Computed values

Crystal & Symmetry & Case & Method & Remark & Result & experiment \\
\hline
Ce3ZrO8 & Pm-3m & - & RPBE & doubtful: it includes the strain energy of another functional's geometry & formation energy referenced to the Fm$\bar{3}$m phases of CeO$_{2}$ and ZrO$_{2}$ 30.71 meV/atom & - \\
Mn$_{3}$MgC (manganese magnesium carbide) & #221 & - & GGA-PBEsol & - & volume per atom 11 A^3/atom & - \\
V2MoO8 & - & Sn substituting for V (site 2 of 2) in a sheet, 1 in 6 & r²SCAN & - & cell spin magnetic moment 1 μB; largest on-site spin moment 0.836 μB & - \\
Hf3CN2 & P2/m & O substituting for N (site 1 of 3), 25% O & optB88-vdW & - & density of states within about 0.4 eV of the Fermi energy 0.280 states/eV per atom & - \\
A-type Y2O3 & P-3m1 & neutral Y interstitial, 30-atom cell, Y-rich & GGA-PBE & doubtful: it includes the strain energy of another functional's geometry & ΔE$_{f}$ 6.6 eV & - \\
InAl2N3 & P3m1 & neutral F interstitial, 36-atom cell & TASK & doubtful & cell spin magnetic moment 0.251 μB; largest on-site spin moment 0.051 μB & - \\
thallium metavanadate & #57 & N at the O position ($\mathrm{N_{O}}$) (site 3 of 3), on 1 of 24 sublattice sites & GGA-PBEsol & - & cell spin magnetic moment 1 μB; largest on-site spin moment 0.311 μB & - \\
Pb3SSeTe & P3m1 & (11-20) surface, 8.7 Å film & PET-OMAD-S (machine-learned potential) & - & surface energy per unit area 0.3 J m⁻² & - \\
FeCoPtNi & R3m & - & r²SCAN & - & calculated energy gap 0.0 eV & - \\
RuCoSi$_{2}$ (ruthenium cobalt silicide) & #4 & (0 0 1)-oriented surface, 4.6 Å slab & r²SCAN & - & E$_{vac}$ − E$_{F}$ 4.5 eV & - \\
LiSbSn$_{2}$O$_{6}$ & #146 & neutral Sn vacancy (VSn) (site 1 of 2), 30 atoms per supercell & GGA-PBE & - & calculated largest gap near E$_{F}$ 0.214 eV; calculated energy of the lowest unoccupied state relative to the highest occupied state 0.000 eV & - \\
HZO & #7 & - & GGA-PBEsol & - & closest atom–atom distance 2.025 Å & - \\
Si$_{2}$CGe & #156 & neutral H in an interstitial position ($\mathrm{H_{i}}$), 32-atom simulation cell, with respect to the elemental phases & r²SCAN & - & ΔE$_{f}$ 1.0 eV & - \\
NaLiSiH$_{6}$(1 1 0) surface & #216 & 7.5 Å slab & DFT-LDA & - & electron affinity (EA) 3.1 eV & - \\
NaCdSb (sodium cadmium antimonide) & #62 & Te at the Sb position (TeSb), 25% Te doping & r²SCAN & - & calculated energy of the lowest unoccupied state relative to the highest occupied state 0.000 eV & - \\
HfZr$_{2}$TiO$_{8}$ (hafnium zirconium titanium oxide) & #82 & neutral Ti self-interstitial ($\mathrm{Ti_{i}}$), 24-atom simulation cell, with respect to the elemental phases & DFT-LDA & doubtful: it includes the strain energy of another functional's geometry & ΔE$_{f}$ 0.4 eV & - \\
HfIrSi$_{2}$ (hafnium iridium silicide) & #31 & - & GGA-PBEsol & doubtful: it includes the strain energy of another functional's geometry & E$_{form}$ -0.7 eV atom⁻¹ & - \\
Ir-Pt compound IrPt$_{7}$ & #65 & - & GGA-PBEsol & - & lattice constant a 5.531 Å; unit-cell edge length b 11.04 Å; lattice parameter c 3.906 Å & - \\
In3GaTe4 & P3m1 & Pb substituting for In (site 2 of 3), 1 in 12 & PBE0 & doubtful: the step to a band edge, which was taken from another method's bands, may not hold here & calculated energy of the lowest unoccupied state relative to the highest occupied state 0.000 eV & - \\
WMo3N2 & Imm2 & (010) surface, 6.4 Å film & GGA-PBE & - & surface energy per unit area 2.0 J m⁻² & - \\
TiTaC$_{2}$ (titanium tantalum carbide) & #166 & N at the C position (NC), on 1 of 14 sublattice sites & MACE-MPA-0 (machine-learned potential) & - & substitutional energy -1.3 eV & - \\
YZnAsO(1 0 0) surface & #129 & 5.9 Å slab & HSE06@PBE & - & calculated energy gap 1.0 eV & bulk YZnAsO (P4/nmm): band gap = 1.9 eV (optical) \\
Sc2In2GaN5 & Cm & C substituting for N (site 4 of 5), 1 in 15 & PW91 & doubtful: it includes the strain energy of another functional's geometry & substitutional energy 3.4 eV & - \\
bcc molybdenum & - & - & GGA-PBE & - & density of states within about 0.4 eV of the Fermi energy 0.656 states/eV per atom & - \\
ZnCd3S4 & Cm & neutral S vacancy (site 1 of 4), 32-atom cell, from the pure elements & DFT-LDA & - & ΔE$_{f}$ 3.0 eV & - \\
HfTiO4 & P21212 & - & HSE & - & calculated largest gap near E$_{F}$ 4.275 eV; calculated energy of the lowest unoccupied state relative to the highest occupied state 4.275 eV & HfTiO4 (orthorhombic, Pbcn): optical gap = 3.42 eV (film, annealed, indirect allowed transition, XPS Hf:Ti 0.38:0.62, optical absorption) \\
Hf$_{3}$C$_{2}$N & #139 & - & GGA-PBEsol & - & bulk modulus 269 GPa & - \\
SnGe$_{3}$O$_{4}$ & - & two-dimensional crystal & DFT-LDA & doubtful: it relaxed to a cell whose proportions differ from the given one's by over 8% & directionally averaged hole effective mass (harmonic mean) 1.222 mₑ & - \\
TiSSe & #186 & two-dimensional crystal, 1-layer slab & r²SCAN & - & ionization energy 6.5 eV & - \\
CaCO & I4mm & (100) surface, 9.0 Å film & GGA-PBE & - & density of states within about 0.2 eV of the Fermi energy 0.547 states/eV per atom & - \\
Hg4ZnS5 & R3m & (11-20) surface, 4.2 Å film & GGA-PBE & - & surface energy per unit area 0.1 J m⁻² & - \\
PbSi$_{3}$ (lead silicide) & #160 & - & revTPSS & - & density of states within about 0.4 eV of the Fermi energy 0.136 states/eV per atom & - \\